First-principles data

| Formula | Space group | Case | Functional | Result | lab value |
|---|---|---|---|---|---|
| ScGaAl6N8 | C2/m | - | MACE-MPA-0 (machine-learned potential) | shear modulus (Hill average) 151.8 GPa; Young's modulus (Hill average) 373.0 GPa; Poisson's ratio (Hill average) 0.229; longitudinal speed of sound in a polycrystal 9.846 km/s; transverse speed of sound in a polycrystal 5.838 km/s; elastic Debye temperature 923.4 K | - |
| LaGa6 | P4/nbm | - | PBEsol | density of states within about 0.4 eV of the Fermi level 0.232 states/eV per atom | - |
| BaSrMo2O6 | P4/mmm | (001)-plane biaxial strain: -3.6% | PBEsol | lattice constant a 3.845 Å; lattice constant c 8.137 Å; density 7.080 g/cm³; mean distance to the nearest neighbour 2.104 Å; shortest distance from Mo to its first shell of neighbours 1.923 Å; longest distance from Mo to its first shell of neighbours 2.068 Å | - |
| fluorite-type CoSi2 | Fm-3m | - | SCAN | volume 12.4 Å³/atom | volume 12.87 Å³/atom (diffraction) |
| SnGeSe2 | - | sheet, +3.6% biaxial strain in its plane | rev-vdW-DF2 | ionization potential 5.35 eV | - |
| VMoN2 | P-3m1 | - | PBE | density of states within about 0.4 eV of the Fermi level 0.485 states/eV per atom | - |
| SrCaZr2O6 | I-42m | - | MACE-MPA-0 (machine-learned potential) | volume 14.0 Å³/atom | - |
| MnP-type NiSi | Pnma | - | MS2 | density of states within about 0.2 eV of the Fermi level 0.271 states/eV per atom | - |
| GeSiCS | - | nanosheet | HSE06 | computed band gap 1.02 eV | - |
| Pt3Au | Pm-3m | - | EAM (force field) | shear modulus (Hill average) 45.65 GPa; Young's modulus (Hill average) 129.1 GPa; elastic constant C11 293.5 GPa; elastic constant C12 230.4 GPa; elastic constant C44 58.46 GPa; Poisson's ratio (Hill average) 0.414 | - |
| 2H-GaAs | - | (10-10)-plane biaxial strain: -2% | Tersoff (force field) | volume 22.0 Å³/atom | unstrained GaAs (F-43m): volume 22.59 Å³/atom (diffraction) |
| CoNiSi | P63/mmc | at the lattice parameters of PdNiSi | PBEsol | magnetic moment 0.11 μB/atom | - |